Calculated properties

Cs2Cu2SnSe4 (space group Cm) by HSE => magnetization M 0.0 μB per atom
Ba2Cd3Al (space group Pmc2_1) by r2SCAN+rVV10 => ΔE vs. competing phases 25 meV atom⁻¹, DOS at the Fermi level 0.74 per eV per atom
cubic Laves phase LuFe2 by GGA-PBE => largest local moment 1.83 Bohr magnetons, magnetisation μ0M 0.78 T, abs((N_↑ − N_↓)/(N_↑ + N_↓)) at EF 28 %, energy gain of the FM state over the most stable alternative spin configuration 86 meV per magnetic atom; vs expt.: ordered moment = 1.67 μB (for Fe, polarized neutron scattering), net moment = 0.967 μB/atom
Ca2MnAlO5 (space group Ima2) by r2SCAN+U => transport spin polarization for the optimal current direction 0.0 %, maximum altermagnetic spin splitting 0.00 eV, average altermagnetic spin splitting 0.000 eV, altermagnetic (AM) stabilisation energy ΔE = min(E_non-AM) − min(EAM) -5.1 meV per magnetic atom
fergusonite erbium orthoniobate by r²SCAN => mean atomic volume 12 Å3/atom
Cs4FeO4 (space group P4_2/n) by GGA-PBE => largest local moment 2.67 Bohr magnetons, magnetisation μ0M 0.00 T, energy gain of the FM state over the most stable alternative spin configuration -3 meV per magnetic atom
KInI4 (space group I-42m) by the RPA on the volume (on PBEsol's orbitals) => V0 (RPA) 46.56 Å3/atom
PdCl2 (space group P-3) by r2SCAN+rVV10 => density 4.29 g/cc, ΔE vs. competing phases 79 meV atom⁻¹, energy of cohesion 2.99 eV per atom; vs expt.: PdCl2 (phase not stated): cohesive energy = 2.83 eV per atom (heats of formation); PdCl2 (rhombic, Pnnm): density = 4 g/cm³
TbGa2 (space group P6/mmm) by GGA-PBE (remark: 4f moments left out) => magnetization M 0.0 μB per atom
strontium manganate(VI) (space group Pnma) by r²SCAN => density 3.84 g/cc, ΔE vs. competing phases 73 meV atom⁻¹, energy of cohesion 4.85 eV per atom
KZnSb (space group P6_3/mmc) by HSE => calculated direct band gap 1.33 eV
YScH2Br4 (space group Pm) by G0W0 from r2SCAN, before the exciton => calculated G0W0 band gap without excitonic effects 4.75 eV